{"compound": "AlPO₄", "space_group": "P4₂/mnm, tetragonal", "method": "r2SCAN", "high-frequency dielectric constant": 1.91, "lowest optical phonon frequency at Γ [cm⁻¹]": -82, "highest Γ-point phonon frequency including LO–TO splitting [cm⁻¹]": 1292, "experiment": "AlPO4 (P3221): electronic permittivity 2.32 (in the basal plane, optical value quoted from Weber's handbook)"}
{"compound": "CaSeO₄", "space_group": "I4₁/a, tetragonal", "method": "r2SCAN", "high-frequency dielectric constant": 3.11, "lowest optical phonon frequency at Γ [cm⁻¹]": 150, "highest Γ-point phonon frequency including LO–TO splitting [cm⁻¹]": 930}
{"compound": "ordered AgHg₀.₅Zn₀.₅F₂", "space_group": "I-42m, tetragonal", "method": "r2SCAN", "high-frequency dielectric constant": 4.12, "lowest optical phonon frequency at Γ [cm⁻¹]": -57, "highest Γ-point phonon frequency including LO–TO splitting [cm⁻¹]": 462}
{"compound": "TlSe-type InTlSe₂", "method": "r2SCAN", "high-frequency dielectric constant": 8.43}
{"compound": "Ge₂TeO₆", "space_group": "P-31m, trigonal", "method": "r2SCAN", "high-frequency dielectric constant": 5.85, "lowest optical phonon frequency at Γ [cm⁻¹]": -144, "highest Γ-point phonon frequency including LO–TO splitting [cm⁻¹]": 703}
{"compound": "GeVO₄", "space_group": "Cmmm, orthorhombic", "method": "HSE06, on the structure from r2SCAN+U", "high-frequency dielectric constant": 5.46}
{"compound": "Mg2NbN3", "space_group": "I4/m", "method": "r2SCAN", "high-frequency dielectric constant": 4.59, "lowest optical phonon frequency at Γ [cm⁻¹]": 106, "highest Γ-point phonon frequency including LO–TO splitting [cm⁻¹]": 951}
{"compound": "spinel Cr₂CoO₄", "method": "HSE06, on the structure from r2SCAN+U", "high-frequency dielectric constant": 4.71}
{"compound": "Al₂₃KO₃₄", "space_group": "Amm2, orthorhombic", "method": "HSE06", "high-frequency dielectric constant": 2.84, "lowest optical phonon frequency at Γ [cm⁻¹]": 40, "highest Γ-point phonon frequency including LO–TO splitting [cm⁻¹]": 1079}